{"formula": "C12H8AuN5O3", "sg": "C2", "xc": "HSE06+D3(BJ)", "calculated Eg (direct) [eV]": 2.465}
{"formula": "C20H10N4O2", "sg": "P-1", "case": "external pressure of 1 GPa", "xc": "M08-SO", "calculated Eg (direct) [eV]": 4.107}
{"formula": "AgPtB", "sg": "P-3m1", "xc": "BEEF-vdW", "remark": "doubtful: the cells may differ in a second way, such as a distortion that only some of them made, so their differences needn't come from the stated change", "near-Fermi-level density of states (DOS, window half-width ≈ 0.4 eV) [states/eV per atom]": 0.392}
{"formula": "CaCePd2As2", "sg": "P-3m1", "xc": "MACE-MPA-0 (machine-learned potential)", "volume [A^3/atom]": 21}
{"formula": "Co5PdNi2", "sg": "R3m", "case": "external pressure of 10 GPa", "xc": "PBEsol", "volume [A^3/atom]": 11}
{"formula": "Ni3C", "sg": "Pnma", "xc": "r²SCAN", "crystal density [g/cm3]": 8.576, "average nearest-neighbor distance [Å]": 1.921, "lattice constant a [Å]": 4.899, "cell length b [Å]": 6.711, "unit-cell parameter c [Å]": 4.431, "shortest interatomic distance involving Ni [Å]": 1.900, "measured": "Ni3C (R-3c): density 7.957 g/cm³ (298 K)"}
{"formula": "VRhCoIr", "sg": "Pmmm", "xc": "PBEsol+DMFT", "maximum long-time d-shell magnetic moment in the paramagnetic phase [μ_B]": 0.207, "largest unscreened (instantaneous) d-shell local moment [μ_B]": 1.824, "quasiparticle mass renormalisation": 1.284}
{"formula": "Ru2AgNiAl4", "sg": "P4mm", "xc": "HSE06", "near-Fermi-level density of states (DOS, window half-width ≈ 0.2 eV) [states/eV per atom]": 0.280}
{"formula": "MgZnSe2", "sg": "P3m1", "case": "+1.5% uniaxial strain along [0001]", "xc": "PBEsol", "electron effective mass [m0]": 0.13}
{"formula": "Mn3Ge", "sg": "P63/mmc", "case": "+2.4% [1-100] uniaxial strain, lateral dimensions fixed", "xc": "PBEsol+DMFT", "calculated band gap Eg [eV]": 0.0, "measured": "unstrained Mn3Ge (phase not stated): band gap 0 eV (a metal, no gap)"}
{"formula": "Ag7Al3", "sg": "C2/m", "case": "strained +1.5% in shear between [001] and [010]", "xc": "EAM (force field)", "strain-induced change in total energy [meV/atom]": 0.512, "shear component of the stress tensor [GPa]": 0.649}
{"formula": "Ga2AlP3", "sg": "Cm", "case": "ordered, space group Cm, 44% unlike pairs", "xc": "r²SCAN", "volume [A^3/atom]": 20}
{"formula": "CuAu-ordered CuInS2", "xc": "PET-OMat-S (machine-learned potential)", "softest optical mode frequency at q = 0 (negative if unstable) [1/cm]": 64.25}
{"formula": "Ni2CoCuIn2", "sg": "P3m1", "case": "+3% (0001) biaxial strain, out-of-plane dimension fixed", "xc": "PBEsol", "average nearest-neighbor distance [Å]": 2.551, "shortest Cu–X distance (X in the first shell) [Å]": 2.588, "largest Cu–ligand distance in the first coordination shell [Å]": 2.997}
{"formula": "TaRu", "sg": "P4/mmm", "case": "-1% biaxial strain in the (100) plane", "xc": "LDA", "near-Fermi-level density of states (DOS, window half-width ≈ 0.2 eV) [states/eV per atom]": 0.986, "average vF [10⁵ m/s]": 5.018, "strain-induced change in total energy [meV/atom]": 3.597, "average in-plane normal stress (+ tensile, − compressive) [GPa]": -3.533}
{"formula": "Zr3VO", "sg": "Cmcm", "case": "spins ferromagnetic", "xc": "r²SCAN", "magnetic moment [μB per atom]": 0.5}
{"formula": "Ti2CrIr2NiGa2", "sg": "P-4m2", "xc": "r²SCAN", "remark": "doubtful", "volume [A^3/atom]": 14}
{"formula": "Hf2Zr2Al3", "sg": "P6/mmm", "case": "(0001) biaxial strain, ε = -1%", "xc": "LAK", "near-Fermi-level density of states (DOS, window half-width ≈ 0.2 eV) [states/eV per atom]": 0.446}
{"formula": "4Ha-TaSe2", "case": "(0001) biaxial strain, ε = +3%", "xc": "rev-vdW-DF2", "calculated band gap Eg [eV]": 0.0, "measured": "unstrained TaSe2 (P63/mmc): band gap 0 eV (a metal, no gap)"}
{"formula": "ordered SnS1.5Se0.5", "sg": "P-1", "case": "-3.6% (001) biaxial strain, out-of-plane dimension fixed", "xc": "mBJ", "calculated Eg (direct) [eV]": 1.299}
{"formula": "Ga2As2Se3Te3", "sg": "P2/m", "case": "-0.5% axial strain in the [010] direction", "xc": "HSE06", "calculated band gap Eg [eV]": 0.0}
{"formula": "MnIn", "sg": "P4/mmm", "xc": "PBEsol", "near-Fermi-level density of states (DOS, window half-width ≈ 0.2 eV) [states/eV per atom]": 0.645, "average vF [10⁵ m/s]": 4.136, "spin polarisation of the electronic states near the Fermi level [%]": -24.37, "isotropic shear modulus μ (Hill approximation) [GPa]": 55.74, "Young's modulus (Voigt–Reuss–Hill average) [GPa]": 140.4, "elastic stiffness c11 [GPa]": 190.5}
{"formula": "MgCoIrSn", "sg": "F-43m", "case": "(110) biaxial strain, ε = +1.5%", "xc": "PBEsol+DMFT", "maximum long-time d-shell magnetic moment in the paramagnetic phase [μ_B]": 0.488, "largest unscreened (instantaneous) d-shell local moment [μ_B]": 1.419, "quasiparticle mass renormalisation": 1.886}
{"formula": "Ba3OS2", "sg": "P-3m1", "case": "P-3m1 order with 33% unlike pairs", "xc": "PBEsol", "volume [A^3/atom]": 28}
{"formula": "TaFeGa5", "sg": "P4/mmm", "xc": "rSCAN", "optical reflectivity at a wavelength of 589 nm [%]": 50.69, "n at 589 nm": 3.409, "Im(ñ) at 589 nm": 2.866, "n at 193 nm": 1.541, "Im(ñ) at 193 nm": 3.208}
{"formula": "La4Ge2SSe", "sg": "Cmmm", "case": "external pressure of 0.5 GPa", "xc": "PET-OMAD-S (machine-learned potential)", "volume [A^3/atom]": 28}
{"formula": "RhAuCu4", "sg": "Pmmm", "xc": "r²SCAN", "volume [A^3/atom]": 13}
{"formula": "Cd5OTe4", "sg": "I-4m2", "case": "external pressure of 2 GPa", "xc": "r²SCAN", "relative change in volume ΔV/V0 [%]": -3.792}
{"formula": "TlBiF6", "sg": "R-3", "xc": "PBEsol", "electron effective mass [m0]": 1.56}
{"formula": "C3H6N8", "sg": "P-1", "case": "external pressure of 0.5 GPa", "xc": "r2SCAN+D3(BJ)", "lattice constant a [Å]": 6.097, "unit-cell parameter c [Å]": 7.845, "crystal density [g/cm3]": 1.848, "average nearest-neighbor distance [Å]": 1.165, "shortest N–X distance (X in the first shell) [Å]": 1.013, "largest N–ligand distance in the first coordination shell [Å]": 1.419}
{"formula": "RhSn2", "sg": "Fddd", "xc": "r²SCAN", "near-Fermi-level density of states (DOS, window half-width ≈ 0.4 eV) [states/eV per atom]": 0.421}
{"formula": "VNO5", "sg": "P4/nmm", "xc": "SevenNet-0+D3(BJ) (machine-learned potential)", "remark": "without LO-TO splitting", "ω_max(Γ) [1/cm]": 1047}